Simulation summary

| Formula | Symmetry | Case | Method | Remark | Result | experimental value |
|---|---|---|---|---|---|---|
| SnGe3 | R3m | +1% biaxial strain in the (11-20) plane | GFN1-xTB (tight binding) | - | E_strained − E_unstrained 1.857 meV per atom; mean in-plane stress σ∥ (positive = tensile) 1.071 GPa | - |
| GeSiO₄ | P2/c, no. 13 | -1% (001) biaxial strain | DFT-PBE | - | direction-averaged hole mass mh (harmonic mean) 1.049 m_0; E_strained − E_unstrained 2.969 meV per atom; mean in-plane stress σ∥ (positive = tensile) -5.114 GPa | - |
| Hg3B2Ge3C2 | P-6m2 | - | r2SCAN+rVV10 | doubtful | near-Fermi-level density of states (DOS, window half-width ≈ 0.2 eV) 0.293 states/eV per atom | - |
| fcc copper | - | - | DFT-PBEsol | - | average volume per atom 11.4 Å^3/atom | volume 11.50 Å³/atom (diffraction) |